Calculated properties

When Co (Fm-3m) is measured, the Debye temperature is 410 K (cubic).
Q: What does GGA-PBE give for cubic Co [No. 225]?
A: The θ_D from the mean sound velocity is 503.8 K.

Task: estimate the r²SCAN result for CsCl-type FeRh.
Answer: θ_D from the mean sound velocity 417.4 K

Q: What does PET-OMat-S (machine-learned potential) give for monoclinic B4 Ga1 P5 [No. 8]?
A: The θ_D from the mean sound velocity is 786.7 K.

Task: estimate the BLYP+D3(BJ) result for MgTe [Fm-3m].
Answer: θ_D from the mean sound velocity 321.7 K

Q: What does GGA-PBEsol give for monoclinic ordered Sn0.125Si0.875 [No. 6]?
A: The θ_D from the mean sound velocity is 482.4 K.

Q: What does r²SCAN+D3(BJ)-ATM give for orthorhombic ordered Hf0.75Zr0.25N [No. 65] (constrained to the Hf3TiN4 lattice)?
A: The θ_D from the mean sound velocity is 567.2 K.

Task: estimate the LDA result for trigonal ordered ZnSe0.5Te0.5 [No. 156].
Answer: θ_D from the mean sound velocity 251.6 K

Q: What does SevenNet-l3i5 (machine-learned potential) give for orthorhombic Al2 In2 P1 Sb3 [No. 25]?
A: The θ_D from the mean sound velocity is 221.3 K.

Q: What does MACE-MPA-0 (machine-learned potential) give for LiInO2 [R-3m]?
A: The θ_D from the mean sound velocity is 407.9 K.

Q: What does GFN1-xTB (tight binding) give for orthorhombic As1 Ga1 In3 N3 [No. 38]?
A: The θ_D from the mean sound velocity is 255.7 K.

Task: estimate the GGA-PBE result for In3PAsSb [Cm].
Answer: θ_D from the mean sound velocity 231.1 K

Q: What does GGA-PBE give for tetragonal C2 Nb1 V1 [No. 123]?
A: The θ_D from the mean sound velocity is 831.5 K.

Task: estimate the GFN1-xTB (tight binding) result for trigonal C1 Ge3 [No. 156].
Answer: θ_D from the mean sound velocity 313.2 K

Q: What does AM05 give for L12-ordered Fe3Au?
A: The θ_D from the mean sound velocity is 351.3 K.

Experiment gives InP (F-43m) a Debye temperature of 425 K.
Task: estimate the GGA-PBEsol result for WZ InP.
Answer: θ_D from the mean sound velocity 293.7 K

Q: What does GGA-PBEsol give for monoclinic ordered In0.75Ga0.25Sb [No. 8] (remark: doubtful)?
A: The θ_D from the mean sound velocity is 196.3 K.

Experiment gives Cr (Im-3m) a Debye temperature of 630 K (compiled low-temperature limit).
Q: What does GGA-PBEsol give for Cr [Im-3m]?
A: The θ_D from the mean sound velocity is 609.8 K.

Task: estimate the GGA-PBEsol result for orthorhombic Ba1 Ge1 O3 [No. 38].
Answer: θ_D from the mean sound velocity 314.9 K

Task: estimate the r²SCAN result for trigonal Al1 Ga1 In1 Sb3 [No. 156].
Answer: θ_D from the mean sound velocity 246.8 K

Task: estimate the r²SCAN result for orthorhombic As1 In4 P2 Sb1 [No. 38].
Answer: θ_D from the mean sound velocity 253.2 K

Q: What does r²SCAN give for rhombohedral Al1 In1 Mg1 O4 [No. 160]?
A: The θ_D from the mean sound velocity is 578.2 K.

Q: What does revPBE give for AgCd [P-6m2]?
A: The θ_D from the mean sound velocity is 195.3 K.

Task: estimate the GGA-PBE result for tetragonal ordered Sn0.25Si0.75 [No. 115].
Answer: θ_D from the mean sound velocity 423.2 K

Task: estimate the PW91 result for rhombohedral Al1 O3 Sc1 [No. 161].
Answer: θ_D from the mean sound velocity 776.0 K